According to N12, sodium hexafluoroniobate(V) (Fm-3m, No. 225) (at the lattice parameters of InNbF6) (remark: without LO-TO splitting) has a highest optical phonon frequency at Γ of 636 cm⁻¹.
According to PBEsol, CsNa2BN2 (I4/mmm) has a Debye temperature from elastic wave velocities of 313.6 K.
According to MS-PBEl, AlGaLaMn2Si (P4mm, No. 99) (remark: doubtful: it relaxed to a cell whose proportions differ from the given one's by over 8%) has a D(E) averaged from about 0.2 eV below to about 0.2 eV above E_F of 0.444 states/eV per atom, a spin polarization near the Fermi level of 9.45 % and a maximum spin magnetic moment on a single atom of 3.052 Bohr magnetons.
At the MACE-MPA-0 (machine-learned potential) level, Zn4SSe3 (Cm) (remark: without LO-TO splitting) shows a highest optical phonon frequency at Γ of 267 cm⁻¹.
At the SevenNet-0 (machine-learned potential) level, B2CaHfO6 (R-3c, No. 167) (ε_biax = -2.4% in the (0001) plane) shows a total energy per atom referenced to zero strain of 9.637 meV atom⁻¹ and an average in-plane stress (tensile positive) of -5.606 GPa.
According to HSE06, CGe2Hf3Pt3 (I-4m2, No. 119) has a formation enthalpy of -0.57 eV per atom.
At the PBEsol level, Zn3PtSn8 (Pm-3m) shows a mean atomic volume of 23.8 Å³/atom.
At the r2SCAN level, SiGe2 (Pnnm) shows a density of 5.297 g/cc, an average nearest-neighbor distance of 2.499 Å, a unit-cell edge length a of 5.734 Å, a unit cell dimension b of 6.411 Å, a c-axis length of 2.957 Å and a mean Si-site bond distance (CN = 6) of 2.574 Å.
According to HSE06, GaLi2LuS4 (I-4, No. 82) has a formation enthalpy of -1.47 eV per atom.
According to PBEsol, N4Nb2TaTi (P4mm, No. 99) (remark: without LO-TO splitting) has a highest optical phonon frequency at Γ of 622 cm⁻¹.
According to LDA, Ge (P-62m) has a D(E) averaged from about 0.2 eV below to about 0.2 eV above E_F of 0.482 states/eV per atom.
According to N12, ZnHg3Te4 (Amm2) (remark: without LO-TO splitting) has a highest optical phonon frequency at Γ of 153 cm⁻¹.
At the r2SCAN+rVV10 level, Ba3OSn (Imma, No. 74) shows a formation enthalpy of -1.68 eV per atom.
At the PBEsol level, AlB4Mo (P6/mmm, No. 191) shows a bulk modulus K of 240 GPa.
At the HSE06 level, CrNY2 (C2/m, No. 12) shows a D(E) averaged from about 0.4 eV below to about 0.4 eV above E_F of 0.386 states/eV per atom, a spin polarization near the Fermi level of -2.41 % and a maximum spin magnetic moment on a single atom of 4.377 Bohr magnetons.
At the HSE12 level, AlC2SeTi4 (P-6m2, No. 187) shows a calculated bandgap energy of 0.00 eV.
According to r2SCAN, Al2InN5Sc2 (Imm2, No. 44) has a mean atomic volume of 12.9 Å³/atom.
At the PBEsol level, AlGaN4Sc2 (R3m, No. 160) shows a bulk modulus K of 225 GPa.
At the r2SCAN+SOC level, MoNb2Sc (Immm, No. 71) shows a mean atomic volume of 18.4 Å³/atom.
At the PBEsol level, CaGa2Se2Te2 (C2, No. 5) shows a mean atomic volume of 28.8 Å³/atom.
At the r2SCAN level, Cd5Se3Te2 (Imm2, No. 44) (ε_biax = +0.8% in the (010) plane) shows a total energy per atom referenced to zero strain of 0.913 meV atom⁻¹ and an average in-plane stress (tensile positive) of 0.580 GPa.
At the PET-OMAD-S (machine-learned potential) level, GaNb2 (P-62m, No. 189) shows a formation enthalpy of -0.22 eV per atom.
According to r2SCAN, N7PSn4 (R3, No. 146) (remark: doubtful) has a formation enthalpy of 0.43 eV per atom.
At the r2SCAN+rVV10 level, ClIrTe (P3m1, No. 156) shows a calculated bandgap energy of 1.44 eV.
According to PBEsol, Al4SrY (F-43m, No. 216) (ε_biax = -1% in the (110) plane) (remark: without LO-TO splitting) has a highest optical phonon frequency at Γ of 366 cm⁻¹.
According to optB88-vdW, 3R-niobium(IV) selenide (R3m, No. 160) has a mean atomic volume of 22.4 Å³/atom. In the lab, it shows a volume of 21.62 Å³/atom (diffraction).
According to HSE06, Co2Cu3Ti3 (P-62m, No. 189) (remark: without LO-TO splitting) has a highest optical phonon frequency at Γ of 321 cm⁻¹.
According to r2SCAN, BaIO6Rh (P312, No. 149) (under +2.25% shear between [11-20] and [0001]) has a calculated min. direct gap of 2.208 eV.
At the r2SCAN level, wurtzite ZnO (P63mc) (+0.5% uniaxial strain along [1-100]) (remark: without LO-TO splitting) shows a highest optical phonon frequency at Γ of 543 cm⁻¹. Experiment gives ZnO (P63mc) a highest zone-centre phonon of 552 cm⁻¹ (the silent B1 mode, at 10 K, by inelastic neutron scattering, on a single crystal).
According to MACE-MPA-0 (machine-learned potential), BaO3Pb2 (Immm, No. 71) (remark: without LO-TO splitting) has a highest optical phonon frequency at Γ of 282 cm⁻¹.
At the r2SCAN level, AsNi5 (Cmmm, No. 65) (remark: doubtful) shows a bulk modulus K of 194 GPa.
At the r2SCAN level, CuPd5V2 (I4/mmm, No. 139) shows a mean atomic volume of 14.0 Å³/atom.